Calculated properties

formula  space group  system  functional  remark  result  experiment
W3MoO12  I4mm  +1.2% uniaxial strain along [100]  HSE  -  computed band gap 1.4 eV  -
MgNdNi$_{2}$P$_{2}$  P-3m1  -  GGA-PBEsol  -  energy of formation -0.9 eV per atom  -
KGaSiS$_{4}$  I-4  ordered I-4 structure with 33% unlike-atom pairs  HSE  -  energy of formation -0.9 eV per atom  -
CSe$_{2}$  P4$_{2}$/mnm  under 4.5 GPa pressure  HLE17  -  computed band gap 1.6 eV  -
P$_{4}$S$_{9}$  P2$_{1}$/c  under uniaxial strain of +1% in the [100] direction  HSE06+D3(BJ)  -  volume 24 Å³ per atom  unstrained P4S9 (P21/c): volume = 25.03 Å³/atom (diffraction)
Pb$_{3}$ZnS$_{4}$  Pmn2$_{1}$  lattice parameters set to Pb$_{3}$SnS$_{4}$ values  HSE  -  mean distance to the nearest neighbour 2.608 Å; mean distance from the Zn site to its 6 nearest neighbours 2.873 Å  -
AgNaAl$_{2}$Te$_{4}$  I-4  -  GGA-PBEsol  -  hole mass (harmonic mean over directions) 0.361 m_e  -
Au2Ga  Fm-3m  -  r²SCAN  -  volume 19 Å³ per atom  Au2Ga (Cmc21): volume = 16.81 Å³/atom (diffraction)
Bi2O2Se  I4/mmm  -  PET-OMAD-S+D3(BJ) (machine-learned potential)  -  volume 18 Å³ per atom  volume = 18.49 Å³/atom (diffraction)
C$_{6}$H$_{4}$S$_{4}$  P-1  -  HSE06+D3(BJ)  doubtful: the cell isn't fully relaxed  lowest optical phonon at the zone centre (negative if imaginary) 22.61 cm⁻¹  -
stannite Cu$_{2}$ZnGeTe$_{4}$  -  -0.5% (110) biaxial strain  N12  -  volume 27 Å³ per atom  -
BaCaZnSe$_{3}$  Cm  -  HSE  doubtful: it includes the strain energy of another functional's geometry  energy relative to the Cmcm order 81.95 meV/atom  -